Computed values

| crystal | space group | system | method | result | experiment |
|---|---|---|---|---|---|
| Ag2HgSSe3Si | P1 | - | HSE06 | theoretical direct band gap 1.83 eV | - |
| K2Se3Te | P21/c | - | HSE06 | theoretical direct band gap 2.68 eV; theoretical band gap including spin-orbit coupling 2.54 eV | - |
| AsTi | P63/mmc | (20-21) facet | r2SCAN | surface formation energy 1.25 J/m^2 | - |
| As4CdMgSn2 | I-4 | - | HSE06 | theoretical direct band gap 0.84 eV; theoretical band gap including spin-orbit coupling 0.75 eV | - |
| Ag3AuTe2 | I4132 | - | HSE06 | hole Fermi surface complexity factor (HSE06) 14.8; smallest principal hole effective mass (HSE06) 0.82 m₀; largest eigenvalue of the HSE06 hole effective mass tensor 0.82 m₀; minimum same-k energy spacing between the topmost valence band and the next near the valence band maximum in HSE06 0.04 eV; assured Nv*K* for holes (HSE06) 14.8; assured DOS mass md* for holes from HSE06 4.97 m₀ | - |
| Dy2CuAl3 | R-3m | - | r2SCAN | D_calc 6.83 g cm⁻³; decomposition energy (negative if stable) 25 meV per atom; electronic density of states at the Fermi level N(EF) 0.56 per eV per atom | - |
| In7PrSe20 | Cm | - | r2SCAN+rVV10 | D_calc 5.39 g cm⁻³ | - |
| CrSbSe4 | C2/m | - | r2SCAN+rVV10 | cell volume per atom 23.9 Å³ per atom | - |
| Ge2Sb2Zr5 | Cmce | - | r2SCAN | bulk modulus 115 GPa | - |
| Cu8NaO24Sr15 | C2 | - | r2SCAN+U | bulk modulus 104 GPa | - |
| Ba2InRuO6 | P-3m1 | (01-12) surface | r2SCAN | surface formation energy 1.12 J/m^2 | - |
| GdBiTe3 | R-3m | - | r2SCAN+rVV10 | formation enthalpy -0.91 eV per atom | - |
| Ge3SeTh4 | I4/mmm | - | r2SCAN+rVV10 | elongation of the Wulff polyhedron 1.03; degree of flatness of the equilibrium particle shape 1; Wulff-shape surface energy Σγ_hkl A_hkl/ΣA_hkl 1.096 J/m^2; nanoparticle formation energy (size 5 nm) -0.906 eV per atom; particle sphericity from the Wulff construction 0.82 | - |
| α-Cu3V2O8 | P-1 | - | r2SCAN+U | cell volume per atom 12.0 Å³ per atom | volume = 11.98 Å³/atom (diffraction) |
| AlLa18Mn8Sb36 | C2 | - | r2SCAN | cell volume per atom 29.7 Å³ per atom | - |
| Ca2LaO6Ru | Pc | He interstitial | r2SCAN | E_bind (single He interstitial) -1.18 eV; relaxation volume of one He interstitial 3.5 Å³; ΔM_tot of the cell on adding one He atom 0.00 μ_B | - |
| B3O5Rb | P212121 | - | r2SCAN | bulk modulus 28 GPa | - |
| CHfTa | P3m1 | - | r2SCAN | cell volume per atom 14.9 Å³ per atom | - |
| monoclinic BaBiO3 | C2/m | - | r2SCAN | cell volume per atom 16.6 Å³ per atom | volume = 16.51 Å³/atom (diffraction) |
| Ni3Si | Pm-3m | (211) facet, non-spin-polarized | r2SCAN | surface formation energy 2.46 J/m^2 | - |
| Lu(ClO4)3·3H2O | P-1 | - | r2SCAN+rVV10 | separation between the STH level and the top of the valence band 3.00 eV; EST(h⁺) 1.217 eV | - |
| Sc2Co3Si | P63/mmc | - | r2SCAN | elongation of the Wulff polyhedron 1; degree of flatness of the equilibrium particle shape 1.068; fraction of the Wulff shape covered by the predominant {hkl} family 36 %; Wulff-shape surface energy Σγ_hkl A_hkl/ΣA_hkl 2.00 J/m^2; nanoparticle formation energy (size 5 nm) -0.300 eV per atom; particle sphericity from the Wulff construction 0.96 | - |
| Ba3In2O16P4 | P21/c | (010) facet | r2SCAN | ionization energy 6.21 eV | - |
| AgSbTe | Pnma | - | r2SCAN+rVV10 | bulk modulus 42 GPa | - |